compound  symmetry  system  functional  result  experimental value
Cu<sub>2</sub>RbTe<sub>2</sub>  I4/mmm  -  r²SCAN  line resistivity at 8 nm linewidth and 300 K (square cross-section, r2SCAN) 40.4 μΩ-cm  -
M'-LuTaO4  P2/c  -  r2SCAN+rVV10  average volume per atom 11.7 Å^3/atom  volume = 11.92 Å³/atom (diffraction)
Ba2PtH2S  P-6m2  -  r²SCAN  average volume per atom 24.2 Å^3/atom  -
Hf<sub>2</sub>N<sub>4</sub>Ta  Cmmm  wavelength: 633, thickness: 10  GGA-PBE  CIE 1976 colour parameter b* -7; C* value in CIELAB colour space 11; solar absorptivity of a planar surface 57 %; VLT of a 10 nm film 56 %; width of the photon-energy interval showing hyperbolic behaviour 0.20 eV  -